Calculated properties

Crystal; Space group; System; Functional; Remark; Result; observed
In5AlN6; R3; -; DFT (r2SCAN); -; calculated direct band gap 0.626 eV; -
YTiO3; R-3c, rhombohedral; -; DFT-PBEsol; -; calculated electronic band gap 0.00 eV; YTiO3 (Pnma): band gap 0.6 eV (single crystal, 4 K, absorption onset)
Mg3Y2As4; P-43m, cubic; -; mBJ; -; electron effective mass 0.50 mₑ; -
BiSbSeTe2; -; sheet, +3% uniaxial strain in its plane, at right angles to a shortest lattice vector; DFT (r2SCAN); -; electron effective mass 0.11 mₑ; -
MgScSe2I; I-4m2; -; DFT-PBEsol; -; "lowest optical phonon frequency at Γ (imaginary shown as negative) 34.32 cm⁻¹; average ε∞ 5.926; direction-averaged n(0) 2.434"; -
Hf3Nb3Al2C4; P-3m1, trigonal; +1.5% axial strain along [0001] at fixed cross-section; DFT-PBE; -; "mean distance to the closest neighbouring atom 2.346 angstrom; distance from niobium to the closest atom in its first coordination shell 2.192 angstrom; first-shell Nb bond distance (max.) 2.280 angstrom"; -
TaNb2WO8; P-1, triclinic; -2% [010] uniaxial strain; DFT (r2SCAN); -; "density of electronic states g(E) within roughly 0.4 eV on either side of the Fermi level 0.398 states/eV per atom; E_strained − E_unstrained 4.723 meV atom⁻¹; uniaxial stress (+ tensile, − compressive) -6.997 GPa"; -
marcasite-type RuSb2; Pnnm, orthorhombic; -; rev-vdW-DF2; -; volume per atom 22.4 Å^3/atom; volume 21.05 Å³/atom (diffraction)
TaMoPt2Se8; P-6m2, hexagonal; -1.6% [1-100] uniaxial strain; r2SCAN+rVV10; -; "density of electronic states g(E) within roughly 0.4 eV on either side of the Fermi level 0.507 states/eV per atom; E_strained − E_unstrained 2.107 meV atom⁻¹; uniaxial stress (+ tensile, − compressive) -1.898 GPa"; -
HfWGe2Si2; C2, monoclinic; -; DFT-PBE; -; volume per atom 16.0 Å^3/atom; -
Sr2HfRuO6; P4/mbm, tetragonal; -1% (001) biaxial strain; DFT (r2SCAN); -; volume per atom 12.6 Å^3/atom; -
Al2PAs; R3m, rhombohedral; -; DFT (LDA); -; bulk modulus K 83 GPa; -
TaSnSe4; P2/m, monoclinic; +1.5% [001] uniaxial strain; PBE+D3(BJ); -; "unit-cell parameter a 5.868 angstrom; lattice constant b 3.620 angstrom; lattice parameter c 6.875 angstrom; theoretical density 7.000 g cm⁻³; mean distance to the closest neighbouring atom 2.623 angstrom; distance from selenium to the closest atom in its first coordination shell 2.591 angstrom"; -
BaSr3V2O9; P6_3/mmc, hexagonal; -; PBE+U; -; calculated band gap on the k-point mesh, which may exceed the true gap (0 if below 0.1 eV) 2.14 eV; -
H2FeO2; -; sheet, both in-plane lattice constants changed by -1%; r2SCAN+rVV10; -; magnetic moment 0.80 μ_B/atom; -
Na2HPO4; P2_1, monoclinic; +1% [010] uniaxial strain; PET-OMat-S (machine-learned potential); -; volume per atom 11.9 Å^3/atom; -
In3Al2P3As2; Cm, monoclinic; -1.5% (001) biaxial strain; PET-OMat-S (machine-learned potential); -; "E_strained − E_unstrained 3.876 meV atom⁻¹; average in-plane normal stress (+ tensile, − compressive) -1.673 GPa"; -
K2S3; Cmc2_1, orthorhombic; under biaxial strain of +3% in the (001) plane, other dimensions fixed; DFT-PBEsol; -; "mean distance to the closest neighbouring atom 2.521 angstrom; distance from potassium to the closest atom in its first coordination shell 3.136 angstrom; first-shell K bond distance (max.) 3.614 angstrom"; -
CuAl3; Pm-3m; -; DFT-PBEsol; -; enthalpy of formation -0.04 eV per atom; -
CaF2; Pnnm; -; PET-OMAD-S (machine-learned potential); -; volume per atom 15.7 Å^3/atom; CaF2 (Fm-3m): volume 13.59 Å³/atom (diffraction)
Ga2NAs; R3m, rhombohedral; +1.5% axial strain along [1-100] at fixed cross-section; DFT-PBE; -; "density of electronic states g(E) within roughly 0.2 eV on either side of the Fermi level 0.138 states/eV per atom; E_strained − E_unstrained 1.650 meV atom⁻¹; uniaxial stress (+ tensile, − compressive) 1.925 GPa"; -
Sr2TiSnO6; P4/mmm, tetragonal; -; DFT-PBEsol; doubtful; orientationally averaged effective hole mass (harmonic average) 1.068 mₑ; -
RuNiAl2; Fm-3m; -; DFT-PBE; -; "density of electronic states g(E) within roughly 0.2 eV on either side of the Fermi level 0.416 states/eV per atom; average Fermi velocity 4.350 10⁵ m/s"; -
KCu3MnS4; P-43m, cubic; -; DFT-PBEsol; -; enthalpy of formation -0.44 eV per atom; -